Computed values

DFT-r2SCAN predicts that L12 Ni3Ge (Pm-3m) (at 4 GPa) (remark: doubtful) has a ρ(300 K) of 36.0 μΩ cm.
DFT-PBEsol gives TaMo₃ (P4/mmm) (with the lattice vectors of WMo₃) a ρ(300 K) of 4.0 μΩ cm.
DFT-PBEsol predicts that TaVN (P3m1) has a ρ(300 K) of 14.6 μΩ cm.
DFT-r2SCAN predicts that HfTaN₂ (P-6m2) has a ρ(300 K) of 29.0 μΩ cm.
DFT-PBEsol predicts that Al₃N₂P (P3m1) has a ρ(300 K) of 45.2 μΩ cm.
DFT-PBEsol gives CaNi₂Si₂ (I4/mmm) a ρ(300 K) of 12.7 μΩ cm.
DFT-PBEsol gives TiNb2 (P-3m1) a ρ(300 K) of 51.9 μΩ cm.
DFT-PBEsol gives Ti₂CSn MAX phase (uniaxial strain ∥ [0001]: -1%) a ρ(300 K) of 13.2 μΩ cm.
DFT-r2SCAN gives LaPt₂ (Fd-3m) (with the lattice vectors of YPt₂) a ρ(300 K) of 24.3 μΩ cm.
As measured, unstrained PtCoO2 (R-3m) has a resistivity of 1.82 μΩ cm (in the basal plane, 295 K, ion-beam-patterned bars). DFT-PBEsol gives PtCoO2 (R-3m) (+4.5% biaxial strain in the (0001) plane) (remark: doubtful) a ρ(300 K) of 5.2 μΩ cm.
As measured, unstrained Ta (Im-3m) has a resistivity of 12.2 μΩ cm (single crystal, 273 K, dc potential probes). DFT-PBEsol predicts that bcc Ta (biaxially strained by +3% in the (001) plane, cell otherwise fixed) has a ρ(300 K) of 16.5 μΩ cm.
As measured, unstrained AuIn2 (Fm-3m) has a resistivity of 6.3 μΩ cm (273 K). DFT-PBEsol predicts that blue gold (AuIn₂) (uniaxial strain ∥ [110]: +1%) has a ρ(300 K) of 7.7 μΩ cm.
DFT-r2SCAN gives CaF2-type PtAl₂ a ρ(300 K) of 6.9 μΩ cm.
DFT-PBEsol gives B2 RuTi a ρ(300 K) of 5.2 μΩ cm.
DFT-PBEsol predicts that TiSb2 (I4/mcm) (+1.5% biaxial strain in the (001) plane, other dimensions held) (remark: doubtful) has a ρ(300 K) of 52.8 μΩ cm.
Experiment gives RuAl (Pm-3m) a resistivity of 14.3 μΩ cm (polycrystal, 300 K, van der Pauw). DFT-PBEsol gives B2 RuAl (Pm-3m) a ρ(300 K) of 6.7 μΩ cm.